compound & space group & functional & remark & formation energy [eV/atom] & expt. \\
\hline
cerium fluorosulfide & P4/nmm & r²SCAN & doubtful: it includes the strain energy of another functional's geometry & -3.29 & - \\
L21 Ni$_2$CuSn & - & GGA-PBEsol & - & -0.18 & - \\
Ta$_3$V$_4$ & I4/mmm & HSE & - & 0.02 & - \\
ordered AsSe$_{1.5}$S$_{0.5}$ & Cm & rVV10 & - & -0.10 & - \\
Mg$_2$NiAg & Fm$\bar{3}$m & r²SCAN & - & -0.10 & - \\
Mg5Cd & Amm2 & r²SCAN & - & -0.04 & - \\
In$_3$LaAs$_2$ & P$\bar{3}$m1 & LDA & - & -0.39 & - \\
Mg$_2$CdSnSe$_4$ & Pmm2 & GAM & - & -0.46 & - \\
MnFe$_3$Al$_4$ & P4/mmm & GGA-PBEsol & - & -0.34 & - \\
sodium tetrafluoroaurate & P4/mmm & r2SCAN+rVV10 & doubtful: it includes the strain energy of another functional's geometry & -1.53 & - \\
Ca2ZnSn2 & C2/m & HSE & - & -0.57 & - \\
Pb2LaNbO6 & C2/m & MACE-MPA-0 (machine-learned potential) & - & -2.37 & - \\
CdCu$_2$ZnO$_4$ & Cmmm & SevenNet-0 (machine-learned potential) & - & -0.76 & - \\
Sc$_2$HfN$_3$ & P$\bar{3}$m1 & GGA-PBEsol & - & -2.09 & - \\
TiRuO$_4$ & C2/m & GGA-PBEsol & - & -1.95 & - \\
LaFeO3 & Pnma & r²SCAN & doubtful: it includes the strain energy of another functional's geometry & -2.72 & formation enthalpy = -1351 kJ/mol, or -2.801 eV/atom (compiled experimental thermochemistry) \\